Computed values

Task: estimate the PBEsol result for AsGaInSb [P4mm].
Answer: volume 25 Å³ per atom

Q: What does LDA give for AgAl [R3̄m]?
A: The volume is 16 Å³ per atom.
Experiment gives it a volume of 17.18 Å³/atom (diffraction).

Q: What does SevenNet-l3i5 (machine-learned potential) give for Ga-I?
A: The volume is 20 Å³ per atom.
In the lab, Ga (Cmce) shows a volume of 19.59 Å³/atom (diffraction).

Q: What does AM05 give for AgZr₂ [I4/mmm] (+1.5% biaxial strain parallel to (001))?
A: The volume is 21 Å³ per atom.
When unstrained AgZr2 (I4/mmm) is measured, the volume is 21.08 Å³/atom (diffraction).